Simulation summary

orthorhombic PtSi (Pnma) by HSE -> mean atomic volume 15 Å3/atom; vs observed: volume 14.79 Å³/atom (diffraction)
rhombohedral Co₃Al₃Si (R3̄m, #166) by r²SCAN -> electronic density of states near the Fermi level (within about 0.4 eV) 0.377 states/eV per atom, spin polarization near the Fermi level 19.44 %, maximum local spin moment 0.494 μ_B
NbMoS3Se (Cm) by HSE12 -> maximum local spin moment 0.410 μ_B
monoclinic TaNbN (P2₁/m, #11) by r²SCAN -> mean atomic volume 14 Å3/atom
Zr2PdSi2 (Immm), (100) surface, 7.6 Å film by r²SCAN -> surface energy γ 2.2 J m⁻²
monoclinic nickel(II) diselenite (C2/c, #15) by HSE -> lattice parameter along the a axis 7.911 Å, unit-cell edge length b 10.52 Å, c 5.769 Å
tetragonal Ca₂Ru₃CoGe₄ (P4̄m2, #115), substitutional Fe on the Ru site (site 1 of 3), 1-in-9 replacement by GGA-PBEsol (remark: doubtful: it relaxed to a cell whose proportions differ from the given one's by over 8%) -> electronic density of states near the Fermi level (within about 0.4 eV) 0.626 states/eV per atom
monoclinic Na₂YBiTe₄ (P2/m, #10), substitutional Mg on the Bi site, 1-in-4 replacement by optB88-vdW -> calculated maximum gap around the Fermi energy 1.649 eV, calculated gap between the highest occupied and lowest unoccupied levels 0.000 eV